First-principles data

We ran rVV10 on rock-salt titanium carbide [No. 225] and found that its volume is 10.3 Å³ per atom. Measurements on it find a volume of 10.13 Å³/atom (diffraction).
When KNaNb2O6 (potassium sodium niobate) [No. 160] is calculated with PBE, the volume is 13.0 Å³ per atom.
When B4PAs2Sb [Pmm2] is calculated with PET-OMAD-S (machine-learned potential), the elastic Debye temperature is 603.8 K.
When an isolated sheet of WSe2 (tungsten diselenide) (at the lattice parameters of WS2) is calculated with PBEsol, the ionization energy is 5.01 eV.
We ran PBEsol on Zn2SeTe [P3m1] and found that its calculated smallest direct gap is 0.356 eV. Experiment gives ZnSe0.5Te0.5 (alloy, F-43m) a band gap of 2.3 eV.
When N2NbSi [No. 141] is calculated with LDA (remark: doubtful: it includes the strain energy of another functional's geometry), the formation energy is -0.85 eV per atom.
When Ag3AuIn2 [No. 187] (at the lattice parameters of AuCu3In2) is calculated with revPBE, the calculated band gap is 0.00 eV.
When Al8Au4Y [No. 139] is calculated with PET-OMat-S (machine-learned potential), the bulk modulus is 97 GPa.
When Sc4LiPb [P-6m2] is calculated with PBEsol, the volume is 22.5 Å³ per atom.
We ran PBE on GaTe (gallium telluride) [No. 160] (at the lattice parameters of GaSe) and found that its calculated band gap is 0.00 eV. Experimentally, unstrained GaTe (layered, C2/m) has a band gap of 1.66 eV (300 K).
We ran PET-MAD-S 1.6 (machine-learned potential) on bcc potassium and found that its volume is 75.4 Å³ per atom. Experimentally, it has a volume of 72.23 Å³/atom (78 K, diffraction).
We ran PBE on MoN2W [No. 156] (-1.6% (0001) biaxial strain) and found that its strain normal to the (0001) plane is 0.907 %.
When AuInI4 [C2/m] is calculated with MACE-MPA-0+D3(BJ) (machine-learned potential), the volume is 34.5 Å³ per atom.
We ran PBE+D3(BJ) on Al3B5N8 [No. 156] and found that its volume is 9.7 Å³ per atom.
We ran revPBE on Cl6Cs2MnTl [No. 225] (remark: doubtful: it includes the strain energy of another functional's geometry) and found that its formation energy is -1.38 eV per atom.
When CoMgO2 [No. 8] (+1% (100) biaxial strain) is calculated with PBE, the largest spin moment on one atom is 2.369 μB, the energy relative to the unstrained cell is 1.111 meV/atom and the mean in-plane stress, positive in tension is 1.634 GPa.